Computed values

the tantalum vanadium oxide TaVO5 [P21/c, monoclinic] was studied in r²SCAN+U+rVV10, where its bulk modulus equals 134 GPa.

intermetallic ReIr3Pt2 [P2/m, monoclinic] was studied in r²SCAN, where its crystal density equals 21.86 g/cm^3, its formation energy with respect to competing phases equals 62 meV atom⁻¹, its cohesive energy equals 6.78 eV atom⁻¹ and its density of states at the Fermi energy equals 0.92 per eV per atom.

intermetallic Ti3Ta2Re4Pd [P4/mmm, tetragonal] was studied in r²SCAN, where its total magnetic moment per atom equals 0.0 μB per atom.

CsHf25C20Sb10 [C2/m] was studied in r²SCAN+rVV10, where its total magnetic moment per atom equals 0.0 μB per atom.

Within r²SCAN, intermetallic MgNbRhZn [F-43m, cubic] is found to have a crystal density of 7.77 g/cm^3, a formation energy with respect to competing phases of 126 meV atom⁻¹ and a cohesive energy of 4.05 eV atom⁻¹.

Within r²SCAN, the strontium bismuth vanadium oxide SrBi7V8O32 [P1, triclinic] (NM calculation) is found to have a volume per atom of 13 Å³ per atom.

GeIrO2 [P-3] was studied in r²SCAN, where its volume per atom equals 16 Å³ per atom.

Within r²SCAN+rVV10, NaInTe2 [I-42d] is found to have a volume per atom of 37 Å³ per atom. Experiment gives NaInTe2 (I4/mcm) a volume of 31.53 Å³/atom (diffraction).

The (2-1-13) facet of titanium niobium oxide Ti3NbO6 [R3, rhombohedral] was studied in r²SCAN, where its surface energy equals 1.5 J/m^2.

Within HSEsol, C49 TiSi2 [Cmcm] is found to have a formation enthalpy of -0.6 eV atom⁻¹. In the lab, TiSi2 (Fddd) shows a formation enthalpy of -170.9 kJ/mol (powder, high-temperature calorimetry).

Within r²SCAN+rVV10, the tantalum iridium aluminum antimonide Ta3Ir4Al2Sb3 [P-43m, cubic] is found to have a formation enthalpy of -0.7 eV atom⁻¹.

Within r²SCAN, the barium lanthanum titanium nitride BaLaTiN3 [P21/c, monoclinic] is found to have a volume per atom of 18 Å³ per atom.

Na2MoO4 [Fd-3m] was studied in r²SCAN, where its total magnetic moment per atom equals 0.0 μB per atom.

Within HSE, the yttrium gallium oxide Y4Ga2O9 [C2/m, monoclinic] is found to have a formation enthalpy of -3.1 eV atom⁻¹.

the indium oxide In2O3 [R-3m, rhombohedral] was studied in r²SCAN+rVV10, where its crystal density equals 6.97 g/cm^3, its formation energy with respect to competing phases equals 226 meV atom⁻¹ and its cohesive energy equals 4.45 eV atom⁻¹. Measurements on In2O3 (Ia-3) find a cohesive energy of 4.46 eV per atom (heats of formation). Measurements on In2O3 (cubic, Ia-3) find a density of 7.18 g/cm³ (298 K).

Within r²SCAN+rVV10, TaNBrCl [C2/m, monoclinic] is found to have a crystal density of 5.81 g/cm^3, a formation energy with respect to competing phases of 3 meV atom⁻¹ and a cohesive energy of 5.32 eV atom⁻¹.